GGA-PBEsol predicts that SrPd2As2 in I4/mmm (+3% biaxial strain in the (001) plane) has a V/N of 20.1 Å³/atom.
HSE predicts that GeZnSSe in P-6m2 has a calculated band gap of 0.00 eV.
WC predicts that Mn in Im-3m (at 6 GPa) has an average DOS within approximately ±0.2 eV of the Fermi level of 1.931 states/eV per atom and a spin polarisation near the Fermi level of 31.96 %.
Experimentally, Cr2Ta (P63/mmc) has a volume of 14.11 Å³/atom (diffraction). GGA-PBE predicts that cubic Laves phase Cr2Ta has a V/N of 13.9 Å³/atom.